First-principles data

compound; symmetry; system; theory; remark; result; experiment
SrAg2S2; I41/amd; -; DFT-PBEsol; -; calculated energy band gap 1.9 eV; -
K₂SI₃Br₃; Fmm2, orthorhombic; +1.6% biaxial strain in the (001) plane; DFT (LDA); -; "total energy per atom referenced to zero strain 1.382 meV atom⁻¹; mean in-plane stress (negative in compression) 0.416 GPa"; -
LiAgF₂; Pmma, orthorhombic; -; DFT (r2SCAN); -; electron band mass 0.50 mₑ; -
VNbO₄; P2₁/m, monoclinic; -; SCAN; -; magnetic moment 0.3 μB per atom; -
Pb2ZnS3; I4/mmm; -; DFT (r2SCAN); -; average volume per atom 24 A^3/atom; -
Co₇Pt; Fm-3m, cubic; -; PBEsol+SOC; -; magnetic moment 1.5 μB per atom; -
TaWRuNi₅; Amm2, orthorhombic; -; r2SCAN+rVV10; -; ΔHf -0.2 eV per atom; -
Ni₂CuAl; P4/mmm, tetragonal; -; DFT (r2SCAN); -; ΔHf -0.4 eV per atom; Ni2CuAl (alloy, Pm-3m): formation enthalpy = -155.6 kJ/mol (high-temperature direct reaction calorimetry)
Hf₃S₅Te; P3m1, trigonal; +1.2% biaxial strain in the (0001) plane; rev-vdW-DF2; -; calculated energy band gap 0.0 eV; -
Cs₂HgTe₂; C2/m, monoclinic; -; DFT-PBEsol; -; average volume per atom 49 A^3/atom; -
copper silver sulfide (AgCuS); Cmcm, orthorhombic; -3% biaxial strain in the (001) plane; DFT (r2SCAN); without LO-TO splitting; highest phonon wavenumber at q = 0 (without LO–TO splitting) 329 1/cm; -
Sc₃AsSeS; Imm2, orthorhombic; -1% biaxial strain in the (001) plane; MS-B86bl; -; "density of states within about 0.2 eV of the Fermi energy 0.441 states/eV per atom; total energy per atom referenced to zero strain 2.665 meV atom⁻¹; mean in-plane stress (negative in compression) -1.794 GPa"; -
CuAu-ordered silver indium disulfide; -; -; DFT-PBEsol; -; average volume per atom 24 A^3/atom; AgInS2 (R-3m): volume = 19.76 Å³/atom (diffraction)
Ti5Ru6; Immm; -; DFT (r2SCAN); -; d_max from Ru to its first coordination shell 3.055 Å; -
Ca2LaLuCu2Se6; Pm; -; hybrid DFT (HSE06); -; mean distance between the lutetium site and the 6 closest atoms 2.837 Å; -
Zr₂Ta₂C₃; C2/m, monoclinic; at 3 GPa; DFT (r2SCAN); -; average volume per atom 13 A^3/atom; -
Mo5RuGe2; P-4m2; -; DFT (r2SCAN); -; average volume per atom 15 A^3/atom; -
CuMnGaS₃; P1, triclinic; spins up-up-down-down; hybrid DFT (HSE06); -; magnetic moment 0.0 μB per atom; -
FePt4Zn; P4/mmm; -1.5% biaxial strain in the (001) plane; SCAN+rVV10; -; "density of states within about 0.2 eV of the Fermi energy 0.470 states/eV per atom; near-EF spin polarization -23.23 %; maximum spin magnetic moment on a single atom 3.236 μB; mean in-plane stress (negative in compression) -5.440 GPa"; -
Sr4Se3; R-3m; -; DFT (r2SCAN); without LO-TO splitting; highest phonon wavenumber at q = 0 (without LO–TO splitting) 175 1/cm; -
Mn2Cu3Al; P4mm; -; mBEEF; doubtful: it includes the strain energy of another functional's geometry; ΔHf -0.1 eV per atom; -
Hf₃WN₆; Cmc2₁, orthorhombic; -; DFT-PBEsol; -; electron band mass 0.78 mₑ; -
TiRu₈; I4/mmm, tetragonal; -; PET-MAD-S 1.6 (machine-learned potential); -; "elastic stiffness constant C44 155.1 GPa; VRH Poisson's ratio 0.312; longitudinal sound speed in the polycrystalline material 5.791 km s⁻¹; vt (polycrystal) 3.027 km s⁻¹; Debye temperature from elastic constants 420.0 K"; -
Ti4SnSiC2; P-6m2; -0.5% uniaxial strain along [11-20]; DFT-PBEsol; -; average volume per atom 14 A^3/atom; -